formula	symmetry	system	method	remark	result	measured
Mg7ZnS8	Cmmm	-	GGA-PBEsol	without LO-TO splitting	highest optical phonon frequency at Γ 356 cm-1	-
cubic NbKO3	-	+2.4% uniaxial strain along [111]	LDA	-	volume 12.5 A^3/atom	unstrained NbKO3 (P4mm): volume 12.98 Å³/atom (diffraction)
Pd5Ge2 (palladium germanide)	R-3m	on the lattice of Cu5Ge2	GGA-PBEsol	-	average nearest-neighbor distance ⟨dNN⟩ 2.418 angstrom; mean distance between the Pd site and its first-shell neighbors 2.721 angstrom	-
TiC (titanium carbide)	P6_3/mmc	+1% biaxial strain in the (10-10) plane	GFN1-xTB (tight binding)	-	E(ε) − E(0) 1.289 meV per atom; average in-plane stress (σxx + σyy)/2 (tensile > 0) 1.759 GPa	-